DFT results

α-tetraphosphorus trisulfide (space group Pnma) by HSE06+D3 → calculated smallest direct band-gap energy Eg,dir 3.23 eV
o-silicon monophosphide by HSE06 → calculated smallest direct band-gap energy Eg,dir 2.42 eV; vs experiment: band gap 1.71 eV
phenakite (beryllium orthosilicate) by HSEsol → calculated smallest direct band-gap energy Eg,dir 7.94 eV; vs experiment: band gap 8.5 eV (single crystal, 300 K, estimate from VUV reflection and luminescence excitation spectra)
CsSmGeSe4 (space group P212121) by r²SCANh (remark: 4f levels left out) → calculated smallest direct band-gap energy Eg,dir 2.73 eV; vs experiment: band gap 2.2 eV